Computed values

Task: estimate the r²SCAN result for tetragonal YPdAl6 (P4/mmm).
Answer: bulk modulus 94 GPa

Q: What does r²SCAN give for cubic TiW7 (Im-3m)?
A: The bulk modulus is 295 GPa.

Task: estimate the r2SCAN+rVV10 result for Cd4Te3Se (Pmm2).
Answer: bulk modulus 45 GPa

Task: estimate the r2SCAN+rVV10 result for triclinic Au2SCl2 (P-1).
Answer: bulk modulus 31 GPa

Task: estimate the r2SCAN+U result for monoclinic PbFe2(AsO4)2(OH)2 (C2/m).
Answer: bulk modulus 95 GPa

Task: estimate the r²SCAN result for triclinic potassium tetrasilicate (P-1).
Answer: bulk modulus 24 GPa

Q: What does r²SCAN give for rhombohedral Sc8SiAs3Te4 (R-3m)?
A: The bulk modulus is 77 GPa.

Q: What does r²SCAN give for orthorhombic Hf2Co2Zn (Immm)?
A: The bulk modulus is 155 GPa.

Task: estimate the r²SCAN result for tetragonal MnRu2Ir5 (I4/mmm).
Answer: bulk modulus 318 GPa

Task: estimate the r²SCAN result for GdPd3 (Pm-3m).
Answer: bulk modulus 135 GPa

Q: What does r²SCAN give for cubic Co5FeS8 (F-43m)?
A: The bulk modulus is 106 GPa.

Q: What does r²SCAN give for hexagonal DyNi4B (P6/mmm)?
A: The bulk modulus is 177 GPa.

Task: estimate the r²SCAN result for SrTaNbIr2 (I-4m2).
Answer: bulk modulus 142 GPa

Q: What does r²SCAN give for tetragonal HfSe (I4_1md)?
A: The bulk modulus is 138 GPa.

In the lab, YZn (Pm-3m) shows a bulk modulus of 64.2 GPa (single crystal, from single-crystal elastic constants).
Q: What does r²SCAN give for CsCl-type YZn?
A: The bulk modulus is 66 GPa.

Task: estimate the r2SCAN+U result for MnSb2O6 (P-31m).
Answer: bulk modulus 130 GPa

Task: estimate the r²SCAN result for Mn3Ir (P63/mmc).
Answer: bulk modulus 136 GPa

Task: estimate the r²SCAN result for Sc4BiP2 (Cmcm).
Answer: bulk modulus 83 GPa

Measurements on LaVO4 (P21/c) find a bulk modulus of 106 GPa (equation of state).
Task: estimate the r²SCAN result for LaVO4 (P4/nbm).
Answer: bulk modulus 131 GPa

Task: estimate the r²SCAN result for zincblende Sn0.5Ge0.5.
Answer: bulk modulus 54 GPa

Q: What does r2SCAN+rVV10 give for tetragonal MgAl2Te4 (P-42m)?
A: The bulk modulus is 35 GPa.

Task: estimate the r2SCAN+rVV10 result for tetragonal KCdSb (P4/nmm).
Answer: bulk modulus 27 GPa

Task: estimate the r²SCAN result for Sc6Ru5In (Immm).
Answer: bulk modulus 137 GPa

Q: What does r²SCAN give for hexagonal ScCo3Si2 (P6/mmm)?
A: The bulk modulus is 195 GPa.